Computed values

MnPt (Pmma) | optPBE-vdW | volume: 14.7 Å³/atom; vs experiment: MnPt (P4/mmm): volume = 14.66 Å³/atom (diffraction)